Task: estimate the r2SCAN result for NiGaO$_{3}$ (P6$_{3}$/mmc) (-0.5% biaxial strain in the (11-20) plane).
Answer: volume 9.9 Å³/atom

Task: estimate the PET-OMat-S (machine-learned potential) result for half-Heusler TaIrGe.
Answer: volume 18.2 Å³/atom

Task: estimate the HSE06 result for Ba$_{3}$SnS$_{4}$ (Pmm2) (at 8 GPa).
Answer: volume 26.0 Å³/atom

In experiments on TiCu2Al (Fm-3m), the volume is 13.66 Å³/atom (diffraction).
Q: What does HSE06 give for TiCu$_{2}$Al (P4/mmm)?
A: The volume is 13.9 Å³/atom.

When NbIr3 (Pm-3m) is measured, the volume is 14.75 Å³/atom (diffraction).
Q: What does MACE-MPA-0 (machine-learned potential) give for NbIr$_{3}$ (Pm$\bar{3}$m)?
A: The volume is 15.2 Å³/atom.

Task: estimate the PET-OMat-S (machine-learned potential) result for Mo$_{6}$AlGe (Pm$\bar{3}$).
Answer: volume 15.2 Å³/atom

Q: What does r2SCAN give for C2GeSi7 (Imm2)?
A: The volume is 16.1 Å³/atom.

Task: estimate the rSCAN result for Cs4AgI3 (Cmmm) (at 2 GPa).
Answer: volume 50.0 Å³/atom

Q: What does r2SCAN give for La$_{2}$RhAuC (P4/mmm)?
A: The volume is 22.2 Å³/atom.

Measurements on Au5Sn (R32) find a volume of 17.88 Å³/atom (diffraction).
Q: What does r2SCAN give for ζ′-Au$_{5}$Sn?
A: The volume is 18.4 Å³/atom.

Task: estimate the SCAN result for GeSi$_{4}$ (I$\bar{4}$m2) (at 1.5 GPa).
Answer: volume 20.2 Å³/atom

Task: estimate the HSE06 result for TiNb$_{5}$ (Cmmm) (at 5 GPa).
Answer: volume 17.2 Å³/atom

Task: estimate the PBEsol result for calcium magnesium nitride (CaMg$_{2}$N$_{2}$) (P$\bar{3}$m1).
Answer: volume 13.0 Å³/atom

Task: estimate the PBEsol result for Co$_{6}$Zn$_{3}$Si$_{2}$Ge (Cmmm).
Answer: volume 11.0 Å³/atom

As measured, ScP (Fm-3m) has a volume of 18.74 Å³/atom (diffraction).
Q: What does TM give for NaCl-type scandium phosphide?
A: The volume is 18.5 Å³/atom.

Q: What does optB88-vdW give for AsNS$_{2}$F$_{6}$ (C2/m)?
A: The volume is 15.2 Å³/atom.